DFT results

compound	symmetry	case	functional	remark	result	lab value
Pr2OSe2	P2_1/c, No. 14	-	r2SCAN	-	volume 24.1 Å³ per atom	volume 23.31 Å³/atom (diffraction)
ScZr3As4	P4/mmm, No. 123	-	r2SCAN	-	energy of formation -1.36 eV per atom	-
Pb2CrOsO6	R-3, No. 148	-	r2SCAN	-	theoretical least direct gap 1.41 eV	-
Rb5S2Cl	P2_12_12_1, No. 19	-	HSE06 under pressure (with r2SCAN+rVV10's cells and pressures)	-	least direct HSE06 gap's slope with the logarithm of the volume -2.70 eV	-
La3BiSe3	Pm-3m	-	HSE06	-	theoretical band gap 0.85 eV	-
ThRu2Ge2	I4/mmm	-	r2SCAN	-	volume 18.2 Å³ per atom	-
BaSi3P2S4	P2_1, No. 4	-	r2SCAN+rVV10	-	net moment 0.00 μB per atom	-
La2YZr2Si4	P2_1/c, No. 14	-	r2SCAN	-	bulk modulus 93 GPa	-
SnSb2	P-3m1, No. 164	-	r2SCAN	-	volume 29.0 Å³ per atom	-
K2NaRuO4	P2/c, No. 13	-	r2SCAN	-	energy of formation -1.51 eV per atom	-
Cs3Mn3V4O16	P-1, No. 2	-	r2SCAN+U	the magnetic order is undecided	largest atomic moment 3.36 μB; magnetisation 0.32 T; lead of parallel spins over the best other order 0.0 meV per magnetic atom	-
Pb3H2S3Br2	Cm, No. 8	-	r2SCAN+rVV10	-	energy of formation -0.60 eV per atom	-
K2S3O10	C2, No. 5	-	r2SCAN	-	net moment 0.00 μB per atom	-
Ba(N3)2	P2_1/m, No. 11	-	r2SCAN+rVV10	-	shear modulus 12 GPa; Young's modulus 32 GPa	-
Fe2Mo3N6	P-31m, No. 162	transition: Curie	r2SCAN disordered spins	-	mean-field Curie temperature from disordered spins 236 K	-
Cs2Sn2O3	Pnma	-	HSEsol	-	energy of formation -1.47 eV per atom	-